DFT (r2SCAN) predicts that AgGa2AsS2 (space group Pnnm) has a bulk modulus of 67 GPa.
Measurements on PtGe (Pnma) find a superconducting temperature of 0.4 K. isotropic Eliashberg theory in r2SCAN predicts that MnP-type platinum monogermanide (space group Pnma) has a superconducting temperature by isotropic Eliashberg theory in r2SCAN of 0.0 K.
hybrid DFT (HSE06) predicts that pyrite-type CdS2 has a calculated least direct gap of 2.50 eV.
hybrid DFT (HSE06) predicts that PtGe3O8 (space group Cmmm) has a calculated band gap of 3.19 eV.
Boltzmann equation in PET-MAD, on a structure that the potential relaxed and DFT didn't gives TiAuGa (space group F-43m) (temperature: 300) a mean lattice thermal conductivity at 300 K by the Boltzmann equation in a learned potential of 15.36 W/(m K), a lattice thermal conductivity in its best direction at 300 K by the Boltzmann equation in a learned potential of 15.36 W/(m K), a lattice thermal conductivity in its worst direction at 300 K by the Boltzmann equation in a learned potential of 15.36 W/(m K), a ratio of the best direction's lattice thermal conductivity to the worst's at 300 K by the Boltzmann equation in a learned potential of 1.00, a mean lattice thermal conductivity with one isotope of each element at 300 K by the Boltzmann equation in a learned potential of 15.49 W/(m K) and a mean width of the phonons, as a share of their frequency, at 300 K by the Boltzmann equation in a learned potential of 1.00 %.
DFT (r2SCAN) predicts that VW6O12 (space group R-3) has a shear modulus of 69 GPa and a Young's modulus of 175 GPa.
DFT (r2SCAN) gives Cs2Ga2TaO5(AsO4) (space group P21/m) a volume of 16.4 Å³/atom.
r2SCAN+U gives AlCrO3 (space group R3c) (temperature: 600) (remark: without scattering by spins) a lattice thermal conductivity in its best direction at 600 K by the Boltzmann equation in r2SCAN+U of 14.54 W/(m K), a mean lattice thermal conductivity with one isotope of each element at 600 K by the Boltzmann equation in r2SCAN+U of 13.71 W/(m K), a lattice thermal conductivity along a at 600 K by the Boltzmann equation in r2SCAN+U of 13.23 W/(m K), a lattice thermal conductivity along b at 600 K by the Boltzmann equation in r2SCAN+U of 13.23 W/(m K) and a lattice thermal conductivity along c at 600 K by the Boltzmann equation in r2SCAN+U of 14.54 W/(m K).
r2SCAN with independent particles and HSE06's gap, where absorption reaches 1 per μm gives LiLaInNbN4 (space group I-4) (remark: by direct transitions alone, 0.54 eV above the indirect gap) a photon energy at which absorption reaches 1 per μm of 3.59 eV.
r2SCAN+rVV10 predicts that ordered Hf0.5Zr0.5Cl4 (space group C2) has a bulk modulus of 18 GPa.
G0W0@r2SCAN gives Pt5Hf4SnS20 (space group C2/m) (gap: G0W0, wavelength: 1310, thickness: 500) a calculated band gap by G0W0 to which the spectrum is moved of 2.04 eV.
anisotropic Eliashberg theory in r2SCAN predicts that RuRh3 (space group R-3m) (spin-orbit: if heavy) has a superconducting temperature by anisotropic Eliashberg theory in r2SCAN, with any correction for spin-orbit coupling of 1.4 K.